Calculated properties

PW91 run on ordered Ta₀.₅Nb₀.₅VO₅ (Pm) finished: volume = 13.3 Å3/atom
PET-MAD-S 1.6+D3(BJ) (machine-learned potential) run on ordered CaW₀.₅Mo₀.₅O₄ (C2) finished: volume = 13.4 Å3/atom
SevenNet-0 (machine-learned potential) run on rutile GeO₂ (P4₂/mnm) finished: volume = 9.7 Å3/atom; vs experimental value: volume 9.26 Å³/atom (diffraction)
PET-OMat-S (machine-learned potential) run on VCaSrO₄ (I4mm) finished: volume = 13.2 Å3/atom
PBEsol run on ordered Si₀.₅Sn₀.₅ (Fm-3m) finished: volume = 21.7 Å3/atom
PBE run on Ti2HfCN2 (Immm), at 8 GPa finished: volume = 10.3 Å3/atom
PET-OMAD-S+D3(BJ) (machine-learned potential) run on CuAu-I ordered In₀.₅Ga₀.₅As (P-4m2) finished: volume = 24.6 Å3/atom
PBEsol run on ordered CdS₀.₅Se₀.₅ (P3m1), +0.75% uniaxial strain along [0001] finished: volume = 26.3 Å3/atom